Calculated properties

1. Heusler Mn2VAl [Fm-3m]: hybrid DFT (HSE06) formation enthalpy -0.4 eV/atom
2. CsDyZnTe3 [Cmcm]: DFT (LDA) lattice parameter along the a axis 4.288 Å, lattice constant b 16.352 Å, cell length c 11.348 Å [expt.: a = 4.384, b = 16.709, c = 11.619 Å (153 K, diffraction, on the paper's own axes)]
3. manganese selenophosphate [R-3]: rVV10 lattice parameter along the a axis 6.434 Å, cell length c 19.901 Å [expt.: a = 6.38 Å]
4. Ti3AlC2 [P63/mmc]: revPBE+D3 formation enthalpy -0.8 eV/atom
5. palladium(II) iodate [Pbca]: vdW-DF-cx average volume per atom 14 Å^3/atom [expt.: volume = 14.76 Å³/atom (293 K, diffraction)]
6. alpha-tungsten(VI) chloride: MS2 average volume per atom 29 Å^3/atom [expt.: volume = 25.50 Å³/atom (diffraction)]
7. hexagonal perovskite Ba5Nb4O15: vdW-DF3-opt2 average volume per atom 14 Å^3/atom [expt.: volume = 14.28 Å³/atom (298 K, diffraction)]
8. Na2Ti2As2O [I4/mmm]: vdW-DF2 formation enthalpy -1.3 eV/atom
9. CsYHgSe3 [Cmcm], on the r2SCAN+rVV10 structure: r2SCANh calculated Eg 2.4 eV [expt.: band gap = 2.54 eV (orthorhombic, single crystal, (001) face, measured on (001) crystal face)]
10. samarium scandium oxide [Pnma]: r2SCAN0 static relative permittivity 21 [expt.: static permittivity = 18 (perovskite, single crystal)]
11. Pd3P2S8 [P-3m1]: B3LYP calculated Eg 3.0 eV [expt.: optical gap = 2.2 eV (trigonal, approximate)]
12. farringtonite magnesium orthophosphate: PBE0 lattice parameter along the a axis 5.078 Å, lattice constant b 8.243 Å, cell length c 8.859 Å, interaxial angle β 120.49 degrees [expt.: a = 5.079 Å (298 K, powder XRD, on the paper's own axes)]
13. strontium gallate [P21/c]: revPBE (remark: of the electrons alone, at long wavelengths) optical refractive index 1.83, n_max − n_min 0.0459
14. bismuthinite (bismuth sulphide): AM05 second-order elastic constant C33 60.0 GPa, second-order elastic constant C44 29.4 GPa, second-order elastic constant C66 3.5 GPa
15. CsCl-type CsI [Pm-3m]: r2SCAN+rVV10 (remark: of the electrons alone, at long wavelengths) optical refractive index 1.79, n_max − n_min 0.000 [expt.: refractive index = 1.79 (emission peak 550 nm)]
16. MnB4 [P21/c]: revPBE+D3 magnetic moment per atom 0.0 μ_B/atom
17. palmierite-type barium orthovanadate: rVV10 calculated Eg^dir 3.78 eV [expt.: band gap = 3.8 eV (powder, diffuse reflectance)]
18. corundum-type divanadium trioxide: hybrid DFT (HSE06) calculated Eg^dir 2.15 eV [expt.: V2O3 (C2/c): band gap = 0.6 eV (at an unstated temperature)]
19. dilead trioxide [P21/c], on the r2SCAN structure: QSGW with the vertex calculated Eg^dir 2.67 eV
20. mullite-type BiMn2O5: revTPSS (remark: in its own antiferromagnetic order) magnetic moment per atom 0.0 μ_B/atom
21. rock-salt TaC [Fm-3m]: LAK bulk modulus 336 GPa [expt.: bulk modulus = 330 GPa]
22. beryllium [P63/mmc]: r2SCANh lattice parameter along the a axis 2.265 Å, cell length c 3.557 Å [expt.: a = 2.29 Å (hexagonal)]
23. Cd2SiO4 [Fddd]: DFT (PBE) shear modulus (isotropic average) 38.6 GPa, Young's modulus (isotropic average) 104 GPa, Poisson coefficient ν in the isotropic approximation 0.341, second-order elastic constant C11 158 GPa, second-order elastic constant C12 53.9 GPa, second-order elastic constant C13 120 GPa
24. magnesium metasilicate ilmenite: DFT (PBE) shear modulus (isotropic average) 117 GPa, Young's modulus (isotropic average) 291 GPa, Poisson coefficient ν in the isotropic approximation 0.243, second-order elastic constant C11 416 GPa, second-order elastic constant C12 139 GPa, second-order elastic constant C13 68.7 GPa [expt.: shear modulus = 132 GPa (single crystal, Brillouin spectroscopy at room conditions), Poisson's ratio = 0.24 (akimotoite), C11 = 472 GPa (ilmenite, single crystal), C12 = 168 GPa (ilmenite, single crystal), C13 = 70 GPa (ilmenite, single crystal); MgSiO3 (phase not stated): Young's modulus = 90 GPa (ceramic)]
25. ScCu2 [I4/mmm]: PBE0 lattice parameter along the a axis 3.296 Å, cell length c 8.396 Å
26. CuAs2O4 [P42/mbc]: B3LYP calculated Eg^dir 3.52 eV
27. SnGeS3 [P21/c]: DFT (LDA) lattice parameter along the a axis 7.022 Å, lattice constant b 9.827 Å, cell length c 6.786 Å, interaxial angle β 105.10 degrees [expt.: b = 10.22, c = 6.873 Å (on the paper's own axes)]
28. ZrIr [Pm-3m]: DFT (r2SCAN) spin moment of iridium 0.00 μ_B
29. orthorhombic gadolinium orthoaluminate: r2SCAN0 average volume per atom 10 Å^3/atom [expt.: volume = 10.38 Å³/atom (295 K, diffraction)]
30. CeRh3 [Pm-3m]: OFR2 magnetic moment per atom 0.0 μ_B/atom
31. wurtzite cadmium monosulfide [P63mc]: vdW-DF-cx second-order elastic constant C33 90.8 GPa, second-order elastic constant C44 13.3 GPa, second-order elastic constant C66 14.5 GPa [expt.: C33 = 93.8 GPa, C44 = 14.8 GPa (wurtzite), C66 = 16.3 GPa]
32. RbCoF3 [Pm-3m]: optB88-vdW lattice parameter along the a axis 4.133 Å [expt.: a = 4.13 Å]